Simulation summary

compound, space group, system, method, result, experimental value
PdAs₂ (palladium diarsenide), No. 205, -, DFT-PBE, isotropic Poisson ratio (VRH) 0.301; longitudinal sound velocity vl (polycrystalline) 4.854 km/s; transverse acoustic velocity vT in polycrystalline form 2.589 km/s; Debye temperature derived from elastic moduli 324.6 K, -
zincblende zinc sulfide, -, "ε_[111] = +1%, uniaxial", GW (G₀W₀@PBE), "calculated direct gap Eg,dir 3.289 eV", "unstrained ZnS (F-43m): band gap = 3.72 eV (single crystal, 300 K)"